DFT results

gamma-GeSe4Sr2, under biaxial strain of -2.25% in the (001) plane, other dimensions fixed; GLLB-SC; calculated band gap: 3.00 eV [observed: unstrained GeSe4Sr2 (Ama2): band gap = 2.0 eV (optical)]
SnSi3 [P2/m]; hybrid DFT (HSE06); calculated band gap: 0.60 eV